Calculated properties

| compound | symmetry | case | functional | result | experiment |
|---|---|---|---|---|---|
| trigonal Pt1 Ru7 W2 | P3m1, No. 156 | - | SevenNet-0 (machine-learned potential) | polycrystalline shear modulus in the Voigt-Reuss-Hill approximation 37.49 GPa; VRH-averaged elastic modulus E 107.8 GPa; stiffness matrix element C11 358.7 GPa; stiffness matrix element C12 293.1 GPa; stiffness matrix element C13 241.1 GPa; stiffness matrix element C33 365.4 GPa | - |
| Cd2Hg2Se3S | Pm | - | SevenNet-0 (machine-learned potential) | polycrystalline shear modulus in the Voigt-Reuss-Hill approximation 11.98 GPa; VRH-averaged elastic modulus E 32.99 GPa; VRH Poisson's ratio 0.377; longitudinal wave velocity of the polycrystalline aggregate 3.099 km/s; transverse acoustic velocity v_T in polycrystalline form 1.379 km/s; θ_D from elastic constants 149.9 K | - |
| trigonal Ga4 S1 Se2 Te1 | P3m1, No. 156 | - | SevenNet-l3i5+D3(BJ) (machine-learned potential) | polycrystalline shear modulus in the Voigt-Reuss-Hill approximation 10.92 GPa; VRH-averaged elastic modulus E 29.07 GPa; stiffness matrix element C11 62.41 GPa; stiffness matrix element C12 27.39 GPa; stiffness matrix element C13 13.88 GPa; stiffness matrix element C33 37.11 GPa | - |
| hexagonal lanthanum trifluoride | P6₃/m, No. 176 | - | PET-OMat-S+D3(BJ) (machine-learned potential) | polycrystalline shear modulus in the Voigt-Reuss-Hill approximation 17.65 GPa; VRH-averaged elastic modulus E 47.35 GPa; stiffness matrix element C11 56.07 GPa; stiffness matrix element C12 44.43 GPa; stiffness matrix element C13 32.21 GPa; stiffness matrix element C33 136.0 GPa | LaF3 (P-3c1): shear modulus = 46 GPa, Young's modulus = 120 GPa |
| tetragonal Co1 Ru8 | I4/mmm, No. 139 | - | MACE-MPA-0 (machine-learned potential) | polycrystalline shear modulus in the Voigt-Reuss-Hill approximation 194.3 GPa; VRH-averaged elastic modulus E 479.7 GPa; stiffness matrix element C11 586.6 GPa; stiffness matrix element C12 108.2 GPa; stiffness matrix element C13 209.2 GPa; stiffness matrix element C33 481.9 GPa | - |
| triclinic Ca1 Ge1 O7 Si1 Ti1 | P1, No. 1 | - | rigid-ion Morse (force field) | polycrystalline shear modulus in the Voigt-Reuss-Hill approximation 68.76 GPa; VRH-averaged elastic modulus E 179.3 GPa; VRH Poisson's ratio 0.304; longitudinal wave velocity of the polycrystalline aggregate 8.075 km/s; transverse acoustic velocity v_T in polycrystalline form 4.284 km/s; θ_D from elastic constants 620.7 K | - |
| Au3Li7 | C2/m | on the lattice of Au3Ag7 | PET-OMAD-S (machine-learned potential) | polycrystalline shear modulus in the Voigt-Reuss-Hill approximation 15.37 GPa; VRH-averaged elastic modulus E 38.26 GPa; VRH Poisson's ratio 0.244; longitudinal wave velocity of the polycrystalline aggregate 2.672 km/s; transverse acoustic velocity v_T in polycrystalline form 1.554 km/s; θ_D from elastic constants 200.9 K | - |
| tetragonal Ru5 Sc4 Y1 | P4/mmm, No. 123 | - | MACE-MPA-0 (machine-learned potential) | polycrystalline shear modulus in the Voigt-Reuss-Hill approximation 47.42 GPa; VRH-averaged elastic modulus E 127.0 GPa; stiffness matrix element C11 241.5 GPa; stiffness matrix element C12 65.54 GPa; stiffness matrix element C13 76.37 GPa; stiffness matrix element C33 264.4 GPa | - |
| orthorhombic Fe1 Ni5 V2 | Cmmm, No. 65 | - | MACE-MPA-0 (machine-learned potential) | polycrystalline shear modulus in the Voigt-Reuss-Hill approximation 111.1 GPa; VRH-averaged elastic modulus E 282.4 GPa; VRH Poisson's ratio 0.271; longitudinal wave velocity of the polycrystalline aggregate 6.539 km/s; transverse acoustic velocity v_T in polycrystalline form 3.665 km/s; θ_D from elastic constants 540.8 K | - |
| orthorhombic Co2 Ni1 Pd1 Pt4 | Amm2, No. 38 | - | PET-OMat-S (machine-learned potential) | polycrystalline shear modulus in the Voigt-Reuss-Hill approximation 59.76 GPa; VRH-averaged elastic modulus E 163.1 GPa; VRH Poisson's ratio 0.365; longitudinal wave velocity of the polycrystalline aggregate 4.221 km/s; transverse acoustic velocity v_T in polycrystalline form 1.949 km/s; θ_D from elastic constants 271.0 K | - |
| anatase titania | I4₁/amd, No. 141 | - | MACE-MPA-0 (machine-learned potential) | polycrystalline shear modulus in the Voigt-Reuss-Hill approximation 55.64 GPa; VRH-averaged elastic modulus E 151.0 GPa; energy relative to the Pbcn phase -35.12 meV atom⁻¹; VRH Poisson's ratio 0.357; longitudinal wave velocity of the polycrystalline aggregate 8.174 km/s; transverse acoustic velocity v_T in polycrystalline form 3.855 km/s | TiO2 (P42/mnm): Poisson's ratio = 0.28 (296 K, purity 99.6%, sample density 4.01 g/cm3); TiO2 (phase not stated): Young's modulus = 282 GPa, longitudinal speed of sound = 9.15 km/s (298 K); TiO2 (rutile, P42/mnm): shear modulus = 108.1 GPa (isotropic polycrystalline average), transverse speed of sound = 5.14 km/s (polycrystal, Hill average from single-crystal data) |
| CaLaAg | I4mm | on the lattice of CaLaZn | SevenNet-l3i5 (machine-learned potential) | polycrystalline shear modulus in the Voigt-Reuss-Hill approximation 13.78 GPa; VRH-averaged elastic modulus E 36.40 GPa; stiffness matrix element C11 52.28 GPa; stiffness matrix element C12 25.31 GPa; stiffness matrix element C13 27.18 GPa; stiffness matrix element C33 42.12 GPa | - |
| rhombohedral C1 Mo1 N1 Ti1 | R3m, No. 160 | - | PET-OMAD-S (machine-learned potential) | polycrystalline shear modulus in the Voigt-Reuss-Hill approximation 161.5 GPa; VRH-averaged elastic modulus E 407.7 GPa; stiffness matrix element C11 481.7 GPa; stiffness matrix element C12 171.4 GPa; stiffness matrix element C13 197.4 GPa; stiffness matrix element C33 474.3 GPa | - |
| rock-salt SrO | Fm-3m | - | PBEsol | polycrystalline shear modulus in the Voigt-Reuss-Hill approximation 59.68 GPa; VRH-averaged elastic modulus E 147.8 GPa; stiffness matrix element C11 184.4 GPa; stiffness matrix element C12 48.90 GPa; stiffness matrix element C44 54.83 GPa | shear modulus = 58.7 GPa, Young's modulus = 143 GPa (cubic, polycrystal, 293 K), C11 = 160.1 GPa (cubic, single crystal, 300 K), C12 = 43.5 GPa (rock salt, single crystal), C44 = 59 GPa (cubic, single crystal, 300 K) |
| orthorhombic Nb2 Re5 W1 | Imm2, No. 44 | - | MACE-MPA-0 (machine-learned potential) | polycrystalline shear modulus in the Voigt-Reuss-Hill approximation 117.0 GPa; VRH-averaged elastic modulus E 314.6 GPa; VRH Poisson's ratio 0.344; longitudinal wave velocity of the polycrystalline aggregate 5.368 km/s; transverse acoustic velocity v_T in polycrystalline form 2.615 km/s; θ_D from elastic constants 348.7 K | - |
| tetragonal Ba1 Br1 Lu1 Te2 | P4/mmm, No. 123 | - | PET-MAD-S 1.6 (machine-learned potential) | polycrystalline shear modulus in the Voigt-Reuss-Hill approximation 19.93 GPa; VRH-averaged elastic modulus E 51.34 GPa; stiffness matrix element C11 82.77 GPa; stiffness matrix element C12 18.93 GPa; stiffness matrix element C13 16.09 GPa; stiffness matrix element C33 96.02 GPa | - |